First-principles data

## Heusler Ni2NbGa (Fm-3m)
revTPSS results
volume: 12.9 Å³ per atom

## MnGeAs2 (I-42d)
HSE06 results
local spin moment on Mn: 4.32 Bohr magnetons

## rhombohedral Cs4PbBr6
r2SCAN+D4 results
ω_max(Γ) with LO-TO splitting: 128 cm⁻¹

## chalcopyrite ZnSnP2 (I-42d)
PBEsol results
E_form: -0.18 eV per atom
lab value: formation enthalpy -86.6 kJ/mol

## Ca4Al6WO16 (I-43m)
rev-vdW-DF2 results
elastic tensor component C33: 108 GPa
elastic tensor component C44: 52.0 GPa
elastic tensor component C66: 52.0 GPa

## cubic KTaO3
HSE06+D3 results
remark: without LO-TO splitting
highest-frequency Γ mode without LO–TO splitting: 553 cm⁻¹
lab value: highest zone-centre phonon 546 cm⁻¹ (single crystal, 300 K, hyper-Raman scattering)

## Ba3NiSb2O9 (P63mc)
r2SCAN0 results
calculated E_gap: 3.90 eV

## C15 ZrCr2 (Fd-3m)
vdW-DF-cx results
elastic tensor component C33: 261 GPa
elastic tensor component C44: 57.2 GPa
elastic tensor component C66: 57.2 GPa

## B4C (Cm)
r2SCAN results
E_form: -0.13 eV per atom
lab value: B4C (R-3m): formation enthalpy -17.1 kcal/mol (298 K)

## FeI2 (P-3m1)
PBE+D3 results
remark: D3 may have made this false
E_form: -0.13 eV per atom
lab value: formation enthalpy -113 kJ/mol (298 K)

## alpha-MgH2 (P42/mnm)
r2SCAN+D3 results
lattice parameter a: 4.449 Å
unit-cell edge length c: 2.983 Å
lab value: a = 4.52, c = 3.025 Å (β, rutile type)

## fluorite ZrO2
HSE06+D3 results
calculated Eg (direct): 5.50 eV
lab value: ZrO2 (monoclinic, P21/c): smallest direct gap 5.3 eV (electron energy loss spectroscopy)

## SrMg3SiN4 (I4_1/a), using the r²SCAN-relaxed structure
HISS results
calculated E_gap: 4.55 eV
lab value: band gap 3.9 eV (approximate)

## SnP2S6 (R3)
PBEsol results
E_form: -0.30 eV per atom

## NdB6 (Pm-3m)
r2SCAN-L results
E_form: -0.51 eV per atom
lab value: formation enthalpy -327 kJ/mol (at 298 K)

## NaSc(SeO3)2 (Pnma), using the r²SCAN-relaxed structure
r2SCANh results
calculated Eg (direct): 5.23 eV
lab value: optical gap 5.5 eV (298 K, UV-vis diffuse reflectance)